ZnBeTe₂ in #115 / r2SCAN+rVV10 / mean atomic volume: 25.2 Å³ per atom
Sm3Ge2Si2 in Immm / r2SCAN / mean atomic volume: 22.2 Å³ per atom
Sr2MgMoO6 in I4/m / r2SCAN+U / mean atomic volume: 12.3 Å³ per atom; vs experiment: Sr2MgMoO6 (P-1): volume = 12.29 Å³/atom (diffraction)
FeBrCl₂ in #15 / r2SCAN+U+rVV10 / mean atomic volume: 26.6 Å³ per atom